| compound | symmetry | case | theory | remark | result | expt. |
|---|---|---|---|---|---|---|
| orthorhombic perovskite KNbO3 | - | neutral oxygen vacancy (5-fold site), 30-atom cell, chemical potentials of the pure elements | DFT-PBEsol | - | formation energy 5.5 eV | - |
| Cd3SSe2 | Imm2 | (010) surface, 19.1 Å film | DFT-PBEsol | - | surface formation energy 0.3 J m-2 | - |
| AlCo2Fe3 | P4/mmm, tetragonal | - | DFT-PBEsol | - | average DOS within approximately ±0.4 eV of the Fermi level 0.860 states/eV per atom; spin polarisation of the electronic states near the Fermi level -56.43 %; largest on-site spin moment 2.711 μ_B | - |
| CSi | I-4m2, tetragonal | silicon-site bismuth, +0.5% (001) epitaxial strain, dopant fraction 1/16 | DFT (LDA) | doubtful: it includes the strain energy of another functional's geometry | ΔE_sub 5.9 eV | - |
| ordered ZnS0.6Se0.4 | R3m, rhombohedral | (11-20) surface plane, 7.7 Å thick film | DFT-PBEsol | - | mean nearest-neighbour distance 2.304 angstrom; slab thickness between the outermost nuclei 6.485 angstrom; minimum atomic pair distance r_min 2.240 angstrom | - |
| ordered AlTe0.5Se0.5 | - | sheet | optB86b-vdW | doubtful | E_vac − E_VBM 5.5 eV | - |
| ε-InSe | - | sheet, 2 layers thick | PBE+D3(BJ) | - | electron affinity χ 4.6 eV | InSe (layered, R3m): electron affinity = 4.45 eV (few layers) |
| Si | Cmcm, orthorhombic | neutral single vacancy (site 2 of 2), biaxial ε_∥ = +1% on (11-20), 32 atoms/cell | DFT-PBEsol | - | mean outward displacement of first-shell atoms from the defect site 0.420 angstrom; maximum atomic displacement in the host lattice 0.706 angstrom | - |
| BaSrHf2O6 | Imm2 | - | HSE06@PBE | - | theoretical E_g 5.7 eV | - |
| ordered Hf0.5Zr0.5O2 | P21, monoclinic | (001) surface plane, 10.5 Å thick film | AM05 | - | electron affinity χ 0.7 eV | - |
| α-O2Pt | P-3m1, trigonal | sheet, 2 layers thick | vdW-DF-C09 | - | electron affinity χ 5.7 eV | - |
| hcp Ag | P63/mmc, hexagonal | - | SCC-DFTB (tight binding) | - | average DOS within approximately ±0.2 eV of the Fermi level 0.351 states/eV per atom; avg. Fermi velocity v_F 11.25 10⁵ m/s | - |
| SnSi3 | P3m1 | (11-20) surface, 8.1 Å film, hydrogen-capped | DFT (LDA) | doubtful: it includes the strain energy of another functional's geometry | surface energy referenced to the bulk and molecular H2 0.013 J m-2 | - |
| Al2As2GaP | P3m1, trigonal | neutral aluminum on the phosphorus site, cell size N_atoms = 24 | WC | - | theoretical gap between the highest occupied and lowest unoccupied levels 0.000 eV | - |
| TiO | P63/mmc | Nb substituting for Ti, 1 in 18 | DFT-PBEsol | - | average DOS within approximately ±0.4 eV of the Fermi level 0.440 states/eV per atom | - |
| orthorhombic Ge2Mo | - | neutral germanium vacancy (10-fold site), cell size N_atoms = 24 | DFT-PBE | - | average DOS within approximately ±0.4 eV of the Fermi level 0.458 states/eV per atom | - |
| Au3BaGa2 | P-3m1, trigonal | - | DFT-PBEsol | - | average DOS within approximately ±0.4 eV of the Fermi level 0.417 states/eV per atom | - |
| Co2NbSb2Sc | R3m, rhombohedral | (11-20) surface plane, 6.3 Å thick film | DFT (LDA) | - | mean nearest-neighbour distance 2.458 angstrom; slab thickness between the outermost nuclei 4.516 angstrom; minimum atomic pair distance r_min 2.338 angstrom | - |
| AsIn5NP3 | Imm2, orthorhombic | (010) surface plane, 6.1 Å thick film | DFT (LDA) | - | E_vac − E_VBM 5.0 eV | - |
| CrSiTe3 | R-3, rhombohedral | - | DFT-HSE06 | - | largest on-site spin moment 3.483 μ_B | ordered moment = 2.86 μB (layered rhombohedral, single crystal, for Cr, 2 K, dc magnetization) |
| Al2InNP2 | P3m1, trigonal | (11-20) surface plane, 3.7 Å thick film | HSEsol | - | theoretical E_g 2.8 eV | - |
| Mg2Sn | P-62m, hexagonal | - | PET-MAD-S 1.6 (machine-learned potential) | - | atomic volume 23 A^3/atom | Mg2Sn (Fm-3m): volume = 25.73 Å³/atom (diffraction) |
| Ge4SOSeTe | Pm | - | HSE06@PBE | - | theoretical E_g 0.8 eV | - |
| rock-salt CsCl | Fm-3m | (001) surface, 10.4 Å film | DFT-PBE | - | electron affinity χ 1.1 eV | - |
| B2 MgSc | Pm-3m, cubic | (110) surface plane, 10.1 Å thick film | DFT-r2SCAN | - | E_vac − E_F 3.8 eV | - |
| ordered In0.75Ga0.25Te0.25Se0.75 | Cm, monoclinic | sheet, 1 ML | PBE+D3(BJ) | - | theoretical E_g 1.3 eV | - |
| ordered W0.5Mo0.5 | Pmmm, orthorhombic | (001) surface plane, 4.4 Å thick film | PW91 | - | E_vac − E_F 4.5 eV | - |
| zinc blende BiGa | - | neutral oxygen at an interstitial site, 32-atom simulation cell, Ga-rich chemical potentials | DFT-PBEsol | - | formation energy -1.2 eV | - |
| ordered In0.8Al0.2P0.8As0.2 | Cm, monoclinic | neutral arsenic self-interstitial, cell size N_atoms = 30 | DFT-PBE | doubtful: the moment doesn't fit the electron count, so bands are partly filled on this k-mesh | M_tot per cell 0.500 μ_B; largest on-site spin moment 0.176 μ_B | - |
| Al3NAs2 | I-4m2 | (100) surface, 9.4 Å film | revTPSS | - | electron affinity χ 4.3 eV | - |
| O8TiV3 | C2/m, monoclinic | - | DFT-PBEsol | - | net magnetic moment μ 0.2 μB per atom | - |
| Al2GaPtRu2 | Cmmm, orthorhombic | - | DFT (LDA) | doubtful: it includes the strain energy of another functional's geometry | formation energy -0.7 eV atom⁻¹ | - |